Crystal, Space group, System, observed, Theory, Volume [Å³/atom]
Sb4Zr5, #193, -, -, PBEsol, 21.6
FeGaRu2, #225, under 6 GPa pressure, -, LDA, 12.3
SnPb4Se5, R-3m, -2.4% uniaxial strain along [1-100], -, r2SCAN, 28.8
NbPt2SSe5, P3m1, at 2 GPa, -, r²SCAN+D3(BJ), 20.3
C5H4N2O2, #11, -, "volume 10.17 Å³/atom (293 K, diffraction)", r²SCAN+D3(BJ), 9.5
O12WY6, #148, -, volume 13.48 Å³/atom (diffraction), MACE-MPA-0 (machine-learned potential), 14.0
BiCl6V, #148, uniaxial [0001] strain of -1%, -, PBEsol, 24.0
HfS2Se2Ta, #12, biaxially strained by -1.5% in the (100) plane, -, rev-vdW-DF2, 21.4
Ag2Hf5Ta, #115, uniaxial [001] strain of +2.4%, -, r2SCAN, 20.2
Al6CoPtRu4, #123, biaxially strained by +1% in the (001) plane, -, PET-OMat-S (machine-learned potential), 13.6
C3H7PO2, #2, under 2 GPa pressure, -, HSE06+D3, 9.0
CoPd, #51, biaxially strained by +1.5% in the (001) plane, -, MEAM (force field), 13.2
Ag2Ga2S5Zn, #8, biaxially strained by -0.5% in the (001) plane, -, r2SCAN, 21.0
AgCoInMg, #111, -, -, MACE-MPA-0 (machine-learned potential), 16.9
AgCuHgSnTe4, #82, uniaxial [100] strain of +1.5%, -, BEEF-vdW, 34.2
MoNbSi4Ti2, #47, -, -, vdW-DF2, 16.0
NbSn, #221, -, -, optPBE-vdW, 20.1
AgAu2Ba4CuO8, #139, -, -, r2SCAN, 17.6
ordered Mg0.2Cd0.4Zn0.4O, #1, -, -, SevenNet-0 (machine-learned potential), 14.1
AgAu6In2, C2/m, -, -, PBEsol, 17.9
MoTiSn2Se8, C2/m, -, -, PBEsol, 24.4
Cd6MgZnS6Se2, Fmm2, +2.4% biaxial strain in the (010) plane, -, PET-MAD-S 1.6 (machine-learned potential), 25.6
GeTi8, #139, uniaxial [110] strain of +2%, -, r2SCAN, 16.8
Si2HCl5, P21/c, at 1.5 GPa, -, rVV10, 22.8